## cubic Cs4I3Br (space group Im-3m)
MS2 results
cell volume per atom: 47.5 Å3/atom

## tetragonal LaNbO4 (lanthanum niobium oxide) (space group I41/a)
vdW-DF results
cell volume per atom: 15.1 Å3/atom
expt.: LaNbO4 (C2/c): volume 13.85 Å³/atom (diffraction)

## tetragonal Y2ScInN4 (yttrium scandium indium nitride) (space group I4/mmm)
GGA-PBE results
cell volume per atom: 13.6 Å3/atom

## tetragonal CeFeSi (cerium iron silicide) (space group P4/nmm)
PET-OMat-S (machine-learned potential) results
cell volume per atom: 18.1 Å3/atom

## hexagonal HfMoN2 (hafnium molybdenum nitride) (space group P-6m2)
PET-OMat-S (machine-learned potential) results
cell volume per atom: 10.9 Å3/atom

## cubic intermetallic PdAu7 (space group Fm-3m)
GGA-PBEsol results
cell volume per atom: 16.6 Å3/atom

## zinc-blende ZnS (space group F-43m)
GGA-PBE results
cell volume per atom: 20.1 Å3/atom
expt.: volume 19.84 Å³/atom (diffraction)

## monoclinic ZrO2
GGA-PBEsol results
cell volume per atom: 11.6 Å3/atom
expt.: volume 11.72 Å³/atom (diffraction)

## orthorhombic BeIBr (space group Ima2)
r²SCAN+D3(BJ) results
cell volume per atom: 31.0 Å3/atom

## cubic BaSrTiSnO6 (space group F-43m)
DFT-LDA results
cell volume per atom: 12.7 Å3/atom

## orthorhombic WSSe (space group Imm2)
PET-OMAD-S+D3(BJ) (machine-learned potential) results
cell volume per atom: 17.7 Å3/atom

## monoclinic Ca4PSbI2 (space group C2/m)
GGA-PBE results
cell volume per atom: 32.8 Å3/atom